First-principles data

orthorhombic ordered InP0.4As0.6 (F222, #22)
functional: HSE06
calculated widest gap near the Fermi level: 0.710 eV
calculated gap between filled and empty levels: 0.710 eV
observed: InP0.4As0.6 (alloy, F-43m): band gap 0.79 eV (film, 77 K, photoluminescence)

Ga6AlN7 (R3m)
functional: LAK
calculated widest gap near the Fermi level: 2.793 eV
calculated gap between filled and empty levels: 2.793 eV

AgCu2BiF8 (I-4)
functional: HSEsol
remark: doubtful
calculated widest gap near the Fermi level: 3.042 eV

orthorhombic Cs4AuH3 (Pmmm, #47), substitutional Zn on the Au site (ZnAu), 1/4 substitution
functional: HSE06
calculated widest gap near the Fermi level: 1.224 eV
calculated gap between filled and empty levels: 0.000 eV

monoclinic MgZn6O7 (Cm, #8), neutral O monovacancy (VO) (site 2 of 7), supercell of 28 atoms
functional: M06-2X
calculated widest gap near the Fermi level: 5.020 eV
calculated gap between filled and empty levels: 5.020 eV

orthorhombic ordered GaSe0.75S0.25 (Pmn21, #31), neutral interstitial H (H_i), supercell of 32 atoms
functional: HSE06+D3(BJ)
calculated widest gap near the Fermi level: 1.321 eV
calculated gap between filled and empty levels: 0.000 eV

triclinic AgZn3GaS5 (P1, #1), substitutional In on the Zn site (InZn) (site 4 of 6), 1/12 substitution
functional: GAM
remark: doubtful: the moment doesn't fit the electron count, so bands are partly filled on this k-mesh
calculated widest gap near the Fermi level: 1.579 eV
calculated gap between filled and empty levels: 0.000 eV

monoclinic Cs4HClBr2 (P2/m, #10), substitutional Te on the Br site (TeBr) (site 2 of 2), 1/8 substitution
functional: DD-r²SCANH
remark: doubtful
calculated widest gap near the Fermi level: 3.101 eV

orthorhombic strontium thiogallate (SrGa2S4) (Cccm, #66)
functional: HSEsol
calculated widest gap near the Fermi level: 3.778 eV
calculated gap between filled and empty levels: 3.778 eV
observed: SrGa2S4 (orthorhombic, Fddd): band gap 4.4 eV

monoclinic C2BiO3 (C2/m, #12), neutral O monovacancy (VO) (5-fold site), supercell of 36 atoms
functional: HSE06+D3(BJ)
calculated widest gap near the Fermi level: 2.159 eV
calculated gap between filled and empty levels: 2.159 eV

monoclinic ordered In0.6Ga0.4P0.4Sb0.6 (C2, #5), substitutional Si on the Ga site (SiGa), 1/6 substitution
functional: r²SCAN+rVV10
calculated widest gap near the Fermi level: 0.541 eV
calculated gap between filled and empty levels: 0.000 eV

orthorhombic tellurium dioxide (TeO2) (P212121, #19), substitutional Ni on the Te site (NiTe), with 25% nickel
functional: B3LYP
calculated widest gap near the Fermi level: 2.320 eV
calculated gap between filled and empty levels: 2.320 eV
net spin moment of the cell: 2 μB
largest spin moment on one atom: 1.692 μB
observed: undoped TeO2 (P41212): optical gap 3.5 eV

orthorhombic ordered PbSe0.4Te0.6 (Immm, #71), substitutional S on the Se site (SSe), 1/6 substitution
functional: HLE16
calculated widest gap near the Fermi level: 1.447 eV
calculated gap between filled and empty levels: 1.447 eV

monoclinic Zn2Si3O8 (C2/m, #12), substitutional Ga on the Zn site (GaZn), 1/6 substitution
functional: HSE06
calculated widest gap near the Fermi level: 3.433 eV
calculated gap between filled and empty levels: 0.973 eV
net spin moment of the cell: 1 μB
largest spin moment on one atom: 0.159 μB

2H-silver aluminate, substitutional Pt on the Al site (PtAl), with 25% platinum
functional: AM05
calculated widest gap near the Fermi level: 0.254 eV
calculated gap between filled and empty levels: 0.000 eV
observed: undoped AgAlO2 (β, cristobalite type): band gap 2.95 eV

monoclinic MgVSiO5 (Cc, #9)
functional: r²SCANh
remark: doubtful
calculated widest gap near the Fermi level: 2.174 eV

orthorhombic ordered Cd0.25Hg0.75Se (Pmn21, #31)
functional: HSE06
calculated widest gap near the Fermi level: 0.298 eV
calculated gap between filled and empty levels: 0.298 eV

Ba2CaUO6 (P21/c)
functional: PBEsol+U+D3(BJ)-ATM
calculated widest gap near the Fermi level: 3.403 eV
calculated gap between filled and empty levels: 3.403 eV

Sc2PbHfO6 (R3), neutral Hf-on-Pb antisite, 40-atom cell
functional: r2SCAN
calculated widest gap near the Fermi level: 3.433 eV
calculated gap between filled and empty levels: 0.351 eV

orthorhombic silver dicyanamide (AgC2N3) (Pnma, #62), substitutional Mo on the Ag site (MoAg), 1/8 substitution
functional: r²SCAN+rVV10
calculated widest gap near the Fermi level: 1.103 eV
calculated gap between filled and empty levels: 1.103 eV

tetragonal BeCu2I4 (I-42m, #121), neutral Be monovacancy (VBe), supercell of 35 atoms
functional: HSE06
calculated widest gap near the Fermi level: 3.222 eV
largest spin moment on one atom: 0.177 μB

rhombohedral barium cyanamide
functional: mBJ
calculated widest gap near the Fermi level: 4.560 eV
calculated gap between filled and empty levels: 4.560 eV

rhombohedral CaAl2B2O7 (R32, #155)
functional: vdW-DF-cx
calculated widest gap near the Fermi level: 4.839 eV
calculated gap between filled and empty levels: 4.839 eV

monoclinic Ga5AlNP5 (Pm, #6)
functional: r²SCAN+D3(BJ)-ATM
calculated widest gap near the Fermi level: 0.609 eV
calculated gap between filled and empty levels: 0.609 eV

SbSe2, substitutional Bi on the Se site (BiSe) (3-fold site) in a sheet, 1/48 substitution
functional: PBEsol
calculated widest gap near the Fermi level: 0.751 eV
calculated gap between filled and empty levels: 0.000 eV

orthorhombic CaCu2O4 (Pmna, #53), substitutional S on the O site (SO) (site 1 of 2), with 6.25% sulfur
functional: HSE06
calculated widest gap near the Fermi level: 2.370 eV
calculated gap between filled and empty levels: 2.370 eV

rhombohedral Sr2RuAgO6 (R3, #146), substitutional Eu on the Sr site (EuSr) (6-fold site), 1/8 substitution
functional: HSE06
remark: doubtful
calculated widest gap near the Fermi level: 0.376 eV
calculated gap between filled and empty levels: 0.000 eV

trigonal Na3Ba3SbBi2 (P31m, #157), substitutional Lu on the Ba site (LuBa), 1/9 substitution
functional: PBEsol
calculated widest gap near the Fermi level: 0.541 eV
calculated gap between filled and empty levels: 0.000 eV

monoclinic CdZnSiO4 (Cm, #8), substitutional Sb on the Zn site (SbZn) (3-fold site), 1/4 substitution
functional: HSE06
calculated widest gap near the Fermi level: 2.044 eV
calculated gap between filled and empty levels: 0.000 eV

hexagonal gadolinium oxide (P-3m1, #164), substitutional Ce on the Gd site (CeGd), 1/12 substitution
functional: B3LYP
calculated widest gap near the Fermi level: 2.962 eV
calculated gap between filled and empty levels: 2.721 eV
net spin moment of the cell: 78 μB
largest spin moment on one atom: 6.839 μB
observed: undoped Gd2O3 (bixbyite, Ia-3): band gap 5.3 eV

CuInSnS4 thiospinel (Imma, #74)
functional: GW (G0W0 from r²SCAN)
calculated widest gap near the Fermi level: 0.954 eV
calculated gap between filled and empty levels: 0.954 eV
observed: CuInSnS4 (alloy, Fd-3m): band gap 1.52 eV (UV-vis-NIR spectroscopy)

monoclinic lanthanum vanadate, substitutional Y on the La site (Y_La), 1/4 substitution
functional: revTPSS
calculated widest gap near the Fermi level: 3.613 eV
calculated gap between filled and empty levels: 3.613 eV
observed: LaVO4 (P21/c): optical gap 3.4 eV (roughly, from a Tauc plot that assumes an indirect gap, at room temperature, by diffuse reflectance, on a polycrystal)